Simulation summary

MoNSiW [Pmm2] / PBE (remark: without LO-TO splitting) / top optical phonon: 508 cm-1
Ga4SSeTe2 [P3m1] / PBE+D3(BJ) / hole mass (harmonic mean over directions): 0.285 m_e
cubic F6K2Si / RPBE / volume: 17.5 Å³/atom; vs observed: volume 14.99 Å³/atom (diffraction)
magnesium scandium gallium carbide (MgScGaC2) [P-4m2] / SevenNet-0 (machine-learned potential) / lowest optical phonon at the zone centre (negative if imaginary): 90.76 cm⁻¹
TaHf2C3 [Immm] / PET-MAD-S 1.6 (machine-learned potential) / volume: 11.9 Å³/atom
InGa2Al3N6 [Cm], +4.5% shear strain between [010] and [100] / PBE / hole mass (harmonic mean over directions): 0.647 m_e / energy relative to the unstrained cell: 6.589 meV/atom / shear stress: 3.958 GPa
Al2AsB2N2P [P-6m2], [11-20], [0001] shear strain component = +1.2% / TASK / calculated smallest direct gap: 0.397 eV
InSb3S6 [R3m], +2.25% shear strain between [11-20] and [1-100] / PET-OMAD-S+D3(BJ) (machine-learned potential) / energy relative to the unstrained cell: 0.857 meV/atom / shear stress: 0.558 GPa
InCrF4 [P-43m] / PBEsol / volume: 20.3 Å³/atom
Cu2InAlO4 [P2/m] / PW91 / mean electron mass: 0.50 m_e
Ge3S2Se2Sn [Pm] / WC (remark: doubtful: it includes the strain energy of another functional's geometry) / energy of formation: -0.30 eV/atom
indium gallium aluminum antimonide (In2GaAlSb4) [P3m1] / PBE / bulk modulus: 41 GPa
tin bismuth vanadium oxide (SnBiVO5) [P-1] / PBE+U / energy of formation: -2.01 eV/atom
lanthanum tantalum oxide (LaTa3O9) [C2/m], under uniaxial strain of +1% in the [010] direction / PBE0@PBE / calculated smallest direct gap: 5.012 eV
YLuAl2O6 [P-3m1], -3.6% biaxial strain in the (0001) plane / PBEsol / lowest optical phonon at the zone centre (negative if imaginary): 92.93 cm⁻¹
SrHfPt2Ga2 [Imm2], at 0.5 GPa / PBE / volume: 20.6 Å³/atom